ZnSnO3 (space group R32); mBJ; computed smallest direct gap: 2.885 eV [experiment: ZnSnO3 (R-3): band gap = 3.7 eV (powder, optical absorption)]
AuCu7O4 (space group P2/m); PBEsol+D3(BJ); computed smallest direct gap: 0.395 eV
In₃AlSc₂Y₂N₈ (space group #3), -0.75% axial strain in the [001] direction; B3LYP; computed smallest direct gap: 2.517 eV
PtTiRb₄F₁₂ (space group #164); r²SCAN; computed smallest direct gap: 3.294 eV
h-scandium nitride; LDA; computed smallest direct gap: 1.048 eV [experiment: ScN (rock-salt, Fm-3m): smallest direct gap = 2.1 eV]
sulfur (S) (space group #152); GW (G0W0@PBE); computed smallest direct gap: 3.187 eV
GaSBr (space group #59), -3.6% strain along [010], no Poisson relaxation; LDA; computed smallest direct gap: 1.111 eV
Pb2AlNbO6 (space group Pmm2); WC; computed smallest direct gap: 1.512 eV
Zr₂YNaO₆ (space group #225); HSE06@PBE; computed smallest direct gap: 4.343 eV
Bi2PbZrO6 (space group Pmm2); PBE; computed smallest direct gap: 1.118 eV
magnesium sulfide (MgS) (space group #186), P = 6 GPa; HSE06@PBE; computed smallest direct gap: 4.962 eV
CaSrPBr (space group #123); HSE06; computed smallest direct gap: 0.554 eV